Simulation summary

r2SCAN gives Li2In2SnSi (I-42d, #122) a ρ_calc of 4.78 g cm⁻³, an energy above the convex hull of competing phases of 24 meV/atom and an E_coh of 2.89 eV per atom. r2SCAN+U predicts that NiGeF6 (R-3, #148) has a magnetic moment of 0.00 μ_B/atom. r2SCAN predicts that LiThRhSn (F-43m, #216) has a V/N of 19.9 Å3/atom. r2SCAN predicts that NaLi4TaO5 (C2/m, #12) has a magnetic moment of 0.00 μ_B/atom. r2SCAN+U gives Na2UF6 (P2_1/c, #14) a heat of formation of -3.56 eV per atom. r2SCAN predicts that LuRh4Zn3 (Im-3m, #229) has a V/N of 14.5 Å3/atom. r2SCAN predicts that ThVO4 (I4_1/amd, #141) has a V/N of 14.6 Å3/atom. PBE gives lithium metatitanate (Cmc2_1, #36) a V/N of 11.4 Å3/atom. Experimentally, Li2TiO3 (C2/c) has a volume of 8.86 Å³/atom (diffraction). PBEsol, harmonic predicts that Hg3Te2Br2 (I2_13, #199) has a lowest Γ-point optical phonon frequency (PBEsol, negative if imaginary) of 9 1/cm, an ω_max(Γ) (PBEsol, no NAC) of 179 1/cm, a lowest cell-doubling zone-boundary phonon frequency from PBEsol (imaginary frequencies given as negative) of 4 1/cm, a PBEsol frequency of the most unstable phonon mode (negative, or 0 if no mode is unstable) of 0 1/cm, a PBEsol highest phonon frequency ω_max of 180 1/cm and a ⟨ω_ph⟩ from PBEsol of 77 1/cm. r2SCAN gives Ti3Mn2Sb3O (P63/mcm) a site magnetic moment (max.) of 3.55 μB, a magnetization of 0.00 T, an unsigned degree of spin polarisation at E_F of 0.0 % and an energy of the lowest non-ferromagnetic order relative to the ferromagnetic state of -12 meV per magnetic atom. PBEsol gives WFe4NiAl4 (P4/nmm, #129) a heat of formation of -0.43 eV per atom. r2SCAN gives Na3Li4Cu2Cl11 (P-1) a V/N of 21.6 Å3/atom. PBEsol predicts that Ba2(BF4)F3 (I-4m2, #119) has a magnetic moment of 0.00 μ_B/atom. PBE gives Cs2TlSn2 (C2/c, #15) a magnetic moment of 0.00 μ_B/atom. HSE06 gives LiCu3HfS4 (P-43m) a calculated minimum direct band gap of 3.26 eV. r2SCAN predicts that AlV2BO8 (I-4, #82) has a ρ_calc of 2.21 g cm⁻³, an energy above the convex hull of competing phases of 32 meV/atom and an E_coh of 6.11 eV per atom. PBE predicts that PbF2 (P-62m) has a magnetic moment of 0.00 μ_B/atom. r2SCAN+rVV10 predicts that RbCuSb2Te4 (Cmcm, #63) has a ρ_calc of 5.82 g cm⁻³ and an E_coh of 2.90 eV per atom. r2SCAN gives Zr2RhH2 (I4/mmm, #139) a heat of formation of -0.67 eV per atom. r2SCAN+rVV10 gives Mn2CoH5 (I4mm, #107) a site magnetic moment (max.) of 3.77 μB, a magnetization of 0.00 T, an unsigned degree of spin polarisation at E_F of 0.0 % and an energy of the lowest non-ferromagnetic order relative to the ferromagnetic state of -196 meV per magnetic atom. PBE predicts that K3Mn2Si2O8 (C2) has a calculated E_gap of 0.00 eV. r2SCAN+U predicts that Fe3Cr7O16 (P1) has a magnetic moment of 0.54 μ_B/atom. r2SCAN+U predicts that Mn4NF5 (P1, #1) has a calculated E_gap of 1.91 eV. r2SCAN+rVV10 predicts that LaYCrN4 (P21) has a V/N of 14.3 Å3/atom.